{"compound": "CrF4In", "space_group": "P4/mmm, no. 123", "system": "element: Cr", "method": "PBEsol+U+V", "mean U by linear response [eV]": 6.22, "mean V to the ligands by linear response [eV]": 1.43, "d share of the valence-band top by PBEsol+U+V [%]": 4}
{"compound": "L12 Pt3Y", "system": "compare: elements", "method": "RPBE", "volume in RPBE [Å³ per atom]": 17.90, "formation energy in RPBE [eV per atom]": -0.973, "observed": "volume = 16.84 Å³/atom (diffraction), formation enthalpy = -347.6 kJ/mol (direct synthesis calorimetry)"}
{"compound": "zinc phosphorus triselenide", "space_group": "P-31m, no. 162", "method": "hybrid DFT (HSE06)", "computed band gap [eV]": 1.96}
{"compound": "Cd2BeSi2O7", "space_group": "P-421m", "method": "DFT (r2SCAN)", "hole mass in the heaviest direction [mₑ]": 12.66, "holes' distance to the next band at their edge [eV]": 0.26, "electrons' least distance to the next band, among the states near their edge [eV]": 2.80, "holes' least distance to the next band, among the states near their edge [eV]": 0.00, "distance from the electrons' edge to the other spin's [eV]": 0.00, "distance from the holes' edge to the other spin's [eV]": 0.00}
{"compound": "KICl4", "space_group": "I4/mcm", "method": "DFT (r2SCAN)", "computed band gap [eV]": 2.62}
{"compound": "delta-titanium(II) hydride", "method": "DFT (r2SCAN)", "remark": "the magnetic order is undecided", "largest atomic moment [μB]": 0.15, "magnetisation [T]": 0.13, "size of the spin polarisation at Fermi level [%]": 12, "lead of parallel spins over the best other order [meV per magnetic atom]": 2}
{"compound": "BaF8Lu2", "space_group": "C2/m, no. 12", "method": "DFT (r2SCAN)", "density [g/cm³]": 7.15, "energy above competing phases [meV/atom]": -17, "cohesive energy [eV/atom]": 5.99}
{"compound": "CuH3Hf2", "space_group": "P4/nmm, no. 129", "system": "element: H", "method": "PET-MAD, harmonic (on a structure that the potential relaxed and DFT didn't)", "lowest optical phonon at Γ (negative if imaginary) by a learned potential [cm⁻¹]": 50, "highest phonon at Γ without the LO shift by a learned potential [cm⁻¹]": 1289, "lowest phonon among the waves that double the cell (negative if imaginary) by a learned potential [cm⁻¹]": 24, "most imaginary phonon (negative, or 0 if there is none) by a learned potential [cm⁻¹]": 0, "top of the phonon spectrum by a learned potential [cm⁻¹]": 1300, "mean phonon frequency by a learned potential [cm⁻¹]": 625}
{"compound": "half-Heusler BiNiSc", "space_group": "F-43m, no. 216", "method": "hybrid DFT (HSE06)", "computed band gap [eV]": 0.27}
{"compound": "GeInNaTe4", "space_group": "I-4, no. 82", "method": "r2SCAN+rVV10 with independent particles and HSE06's gap, at long wavelengths", "long-wave birefringence by independent particles": 0.146, "long-wave refractive index by independent particles": 2.79}
{"compound": "HgS2Ta", "space_group": "P63/mmc, no. 194", "system": "wavelength: 633, thickness: 200", "method": "DFT (PBEsol)", "least plasma energy over polarisations [eV]": 3.09, "ratio of the second-greatest to the greatest of the three principal plasma energies": 1, "reflectance at 633 nm [%]": 24, "plasmonic quality −ε1/ε2 at 633 nm": 0.00, "lightness L*": 59, "redness a*": 0.00}
{"compound": "N2ScTi", "space_group": "R-3m, no. 166", "method": "DFT (PBEsol)", "logarithmic mean energy of the phonons that couple [meV]": 43.7, "London penetration depth without defects [nm]": 40, "coherence length without defects [nm]": 519, "spread of the superconducting gap over the Fermi surface [%]": 54, "product of λ and the phonons' mean square energy [meV²]": 1073}
{"compound": "Cu3PdTaTe4", "space_group": "P-43m, no. 215", "method": "hybrid DFT (HSE06)", "computed least direct gap [eV]": 1.80}
{"compound": "Cl2FSc", "space_group": "Immm, no. 71", "method": "an independent-particle absorption spectrum (r2SCAN+rVV10, shifted to HSE06's gap)", "birefringence at 589 nm": 0.242, "refractive index at 589 nm": 1.80, "computed height of the onset of absorption above the band gap [eV]": 0.23}
{"compound": "Ba2Hg2Sr", "space_group": "P4/mbm, no. 127", "method": "r2SCAN+rVV10, for the best-conducting or the mean polarisation", "remark": "above a zero of ε1 at 4.08 eV that is too damped to count", "energy of the lowest plasmon for the best-conducting or the mean polarisation [eV]": 7.16}
{"compound": "sodium cobalt oxide", "space_group": "P63/mmc, no. 194", "system": "temperature: 300", "method": "r2SCAN+U", "lattice thermal conductivity in its best direction at 300 K by the Boltzmann equation in r2SCAN+U [W/(m K)]": 50.88, "lattice thermal conductivity in r2SCAN+U at 300 K in the worst direction [W/(m K)]": 9.46, "ratio of the lattice thermal conductivity in r2SCAN+U at 300 K in the best direction to that in the worst": 5.4, "mean lattice thermal conductivity with one isotope of each element at 300 K by the Boltzmann equation in r2SCAN+U [W/(m K)]": 37.10, "mean width of the phonons, as a share of their frequency, in r2SCAN+U at 300 K [%]": 0.8, "share of the heat-carrying phonons' scattering that is by four-phonon collisions at 300 K by the Boltzmann equation in r2SCAN+U [%]": 7}
{"compound": "indium monoiodide", "space_group": "Cmcm, no. 63", "method": "DFT (PBEsol)", "formation energy [eV/atom]": -0.43, "observed": "formation enthalpy = -116.3 kJ/mol (298 K)"}
{"compound": "Ag2BaBi2Li2", "space_group": "R-3m, no. 166", "method": "DFT (PBEsol)", "product of λ and the phonons' mean square energy [meV²]": 44, "logarithmic mean energy of the phonons that couple [meV]": 8.6}
{"compound": "LiLuN2Zn", "space_group": "P3m1, no. 156", "system": "temperature: 300", "method": "Boltzmann equation in r2SCAN", "mean lattice thermal conductivity in r2SCAN at 300 K [W/(m K)]": 9.6, "lattice thermal conductivity in its worst direction at 300 K by the Boltzmann equation in r2SCAN [W/(m K)]": 7.70, "ratio of the best direction's lattice thermal conductivity to the worst's at 300 K by the Boltzmann equation in r2SCAN": 1.37, "mean width of the phonons, as a share of their frequency, at 300 K by the Boltzmann equation in r2SCAN [%]": 2.1, "share of the lattice thermal conductivity that is tunnelling between modes at 300 K by the Boltzmann equation in r2SCAN [%]": 2}
{"compound": "Li2MgPb", "space_group": "F-43m", "method": "DFT (r2SCAN)", "density [g/cm³]": 5.03, "cohesive energy [eV/atom]": 2.26, "states at Fermi level [per eV per atom]": 0.084}
{"compound": "Al7Mg5N18ScSi5", "space_group": "P1, no. 1", "method": "hybrid DFT (HSE06)", "computed band gap [eV]": 4.67}
{"compound": "MoSi", "space_group": "P4/nmm, no. 129", "system": "wavelength: 633, thickness: 10", "method": "PBEsol, for the best-conducting or the mean polarisation", "remark": "above a zero of ε1 at 0.82 eV that is too damped to count", "energy of the lowest plasmon for the best-conducting or the mean polarisation [eV]": 22.34}
{"compound": "ICl", "space_group": "P21/c", "method": "r2SCAN+rVV10", "mean electron effective mass [m_e]": 1.94}
{"compound": "CaCd2Sb2", "space_group": "P63/mmc, no. 194", "method": "r2SCAN+rVV10", "net magnetic moment [μB/atom]": 0.00}
{"compound": "LiMgPtSb", "space_group": "F-43m, no. 216", "method": "DFT (r2SCAN)", "volume [Å³/atom]": 17.4}
{"compound": "B2F2O3Sn", "space_group": "P31m, no. 157", "method": "DFT (PBE)", "density [g/cm³]": 4.19, "energy above competing phases [meV/atom]": -11, "cohesive energy [eV/atom]": 5.76}
{"compound": "K4PtTe2", "space_group": "R-3m, no. 166", "method": "r2SCAN+rVV10", "formation energy [eV/atom]": -0.93}
{"compound": "Ag2Cl9Cs3Ge2", "space_group": "Cm, no. 8", "method": "DFT (r2SCAN)", "computed band gap [eV]": 1.71}
{"compound": "MoN2Zn", "space_group": "P63mc, no. 186", "system": "carriers: both", "method": "hybrid DFT (HSE06)", "complexity factor of the holes in HSE06": 1, "assured complexity factor of the holes in HSE06": 1, "least vertical distance from the holes' band to the next, near its edge, in HSE06 [eV]": 1.33}
{"compound": "HfSeTa", "space_group": "P4/nmm, no. 129", "method": "isotropic Eliashberg theory in PBEsol", "superconducting temperature by isotropic Eliashberg theory [K]": 0.8}
{"compound": "silver metaantimonate", "space_group": "Fd-3m, no. 227", "method": "DFT (r2SCAN)", "density [g/cm³]": 6.78, "energy above competing phases [meV/atom]": -54, "cohesive energy [eV/atom]": 3.94}
{"compound": "anatase (titanium(IV) oxide)", "method": "Boltzmann equation in r2SCAN", "share of the lattice thermal conductivity that is tunnelling between modes at 300 K by the Boltzmann equation in r2SCAN [%]": 6, "mean lattice thermal conductivity in r2SCAN at 300 K [W/(m K)]": 9.9, "ratio of the best direction's lattice thermal conductivity to the worst's at 300 K by the Boltzmann equation in r2SCAN": 2.05, "lattice thermal conductivity in its worst direction at 300 K by the Boltzmann equation in r2SCAN [W/(m K)]": 5.81, "mean width of the phonons, as a share of their frequency, at 300 K by the Boltzmann equation in r2SCAN [%]": 3.9, "observed": "TiO2 (anatase, I41/amd): thermal conductivity = 5.7 W/(m K) (300 nm polycrystalline sputtered film, through-thickness, electrical conductivity below 3 S/m, pulsed light heating thermoreflectance)"}